First-principles data

MACE-MPA-0 (machine-learned potential) run on ordered Sn0.5Ge0.5O2(010) slab [Cmmm], thickness t = 9.8 Å finished: surface formation energy = 1.09 J m-2
r²SCAN run on PbSnS2(010) slab [Amm2], thickness t = 10.2 Å finished: IP = 4.98 eV
GGA-PBE run on cubic SrTiO3 [Pm-3m], neutral Sr vacancy, 40-atom cell finished: computed maximum gap around the Fermi energy = 2.019 eV, computed highest occupied to lowest unoccupied eigenvalue gap = 0.000 eV; vs expt.: undoped SrTiO3 (Pm-3m): band gap 3.2 eV (powder, photoelectrochemical photocurrent spectrum)
BLYP run on InAlO3 [R32], N substituting for O (next to 2 Al and 2 In), x_N = 16.7% finished: total magnetic moment per cell = 1 μ_B, largest single-site spin moment (m_max) = 0.574 μ_B
GGA-PBE run on Sr2LaRuO6 [R-3] (remark: not the ground state) finished: largest single-site spin moment (m_max) = 2.001 μ_B
PBE+D3(BJ) run on Cu2InGaSe4 [I-4], Cd substituting for Ga, 1 in 4 (remark: doubtful: it includes the strain energy of another functional's geometry) finished: substitution energy E_sub = 0.50 eV
GGA-PBEsol run on Suzuki-type Na6MnCl8 finished: largest single-site spin moment (m_max) = 4.841 μ_B
PET-OMat-S (machine-learned potential) run on hexagonal K3Sb finished: formation energy from the elements = -0.41 eV/atom; vs expt.: formation enthalpy -45 kcal/mol (Na3Bi type, 298 K)
SevenNet-0 (machine-learned potential) run on Hf2Ti2NbC5 [Imm2] finished: bulk modulus K = 264 GPa
GGA-PBEsol run on CaMgMn3O8 [Cm] finished: net magnetic moment μ = 0.69 μB/atom
GGA-PBEsol run on hieratite (K2SiF6), (110)-oriented surface, thickness t = 8.6 Å finished: electron affinity = 1.48 eV
GGA-PBEsol run on NbPS(001) slab [Immm], thickness t = 6.0 Å finished: density of electronic states g(E) within roughly 0.2 eV on either side of the Fermi level = 0.508 states/eV per atom